First-principles data

Q: What does r2SCAN give for GaInNa2Se4 [No. 82] (at 1 GPa)?
A: The volume is 27 Å³ per atom.

Q: What does LDA give for SiC2P4 [No. 224]?
A: The volume is 49 Å³ per atom.

Task: estimate the LDA result for Al4Ag4S5O3 [No. 1].
Answer: volume 17 Å³ per atom

Task: estimate the PBEsol result for corundum-type In2O3 [R-3c] (-1.5% biaxial strain in the (11-20) plane).
Answer: volume 13 Å³ per atom
In the lab, unstrained In2O3 (R-3c) shows a volume of 12.61 Å³/atom (diffraction).

Task: estimate the r2SCAN+rVV10 result for Mo2HfO8 [No. 164] (-2.4% biaxial strain in the (0001) plane).
Answer: volume 16 Å³ per atom

Task: estimate the r2SCAN result for Ga3CuY2 [No. 8] (remark: doubtful).
Answer: volume 20 Å³ per atom

Task: estimate the r2SCAN+SOC result for ZnPt2ScLa [No. 119] (-3% biaxial strain in the (001) plane).
Answer: volume 20 Å³ per atom

Task: estimate the PET-OMAD-S (machine-learned potential) result for MgPb2S2Se [No. 164].
Answer: volume 24 Å³ per atom

Task: estimate the PET-MAD-S 1.6 (machine-learned potential) result for ZnCdMgO3 [No. 156] (at 10 GPa).
Answer: volume 12 Å³ per atom

Q: What does r2SCAN give for Rb2Pd3Se4 [Fmmm]?
A: The volume is 27 Å³ per atom.

Q: What does PET-MAD-S 1.6 (machine-learned potential) give for GaAlAs2 [R-3m]?
A: The volume is 19 Å³ per atom.

Q: What does HSE06 give for MoTiGeC3 [No. 156]?
A: The volume is 12 Å³ per atom.

Q: What does PET-OMAD-S (machine-learned potential) give for Zn2AgV [No. 123]?
A: The volume is 14 Å³ per atom.

Q: What does MACE-MPA-0 (machine-learned potential) give for Ga2ScYN4 [No. 12]?
A: The volume is 12 Å³ per atom.

Q: What does r2SCAN give for Al7P5As2 [No. 160]?
A: The volume is 21 Å³ per atom.

Task: estimate the r2SCAN+rVV10 result for SiSTe [No. 166] (+1.5% biaxial strain in the (0001) plane).
Answer: volume 23 Å³ per atom

Task: estimate the LAK result for HfIrSn [F-43m].
Answer: volume 22 Å³ per atom

Task: estimate the PET-MAD-S 1.6 (machine-learned potential) result for SrY2F8 [C2/m].
Answer: volume 13 Å³ per atom

Q: What does PBEsol give for ordered Sn0.4Si0.6 [No. 44] (at 3 GPa)?
A: The volume is 24 Å³ per atom.

Q: What does HSE06 give for D019 Mn3Ge (+2.4% biaxial strain in the (11-20) plane)?
A: The volume is 17 Å³ per atom.

Task: estimate the mBEEF result for Ag4Au [No. 87] (at 10 GPa).
Answer: volume 16 Å³ per atom

Q: What does PET-OMat-S (machine-learned potential) give for In6AlP4As3 [R3m]?
A: The volume is 27 Å³ per atom.

Q: What does MACE-MPA-0 (machine-learned potential) give for GaRu3Ti2 [No. 123]?
A: The volume is 14 Å³ per atom.

Task: estimate the AM05 result for pyrite-type ZnO2 (-3% biaxial strain in the (001) plane).
Answer: volume 9 Å³ per atom

Task: estimate the HSE06 result for Ni2LaPC [No. 63].
Answer: volume 14 Å³ per atom

Task: estimate the PBEsol result for TlYGeBr6 [No. 149].
Answer: volume 35 Å³ per atom

Task: estimate the r2SCAN result for ordered Ge0.25Si0.75 [No. 115] (at 1 GPa).
Answer: volume 20 Å³ per atom

Task: estimate the rMS-RPBEl result for BaKSeCl [No. 123].
Answer: volume 37 Å³ per atom

Q: What does r2SCAN+D3(BJ) give for SnSeS [P2/m]?
A: The volume is 25 Å³ per atom.

Q: What does PET-OMat-S+D3(BJ) (machine-learned potential) give for Ga3In3S3TeSe2 [No. 157]?
A: The volume is 26 Å³ per atom.

Q: What does vdW-DF3-opt1 give for GaIr2Sc3 [No. 123]?
A: The volume is 17 Å³ per atom.

Q: What does PBEsol give for BSi2Sb [I-42d]?
A: The volume is 18 Å³ per atom.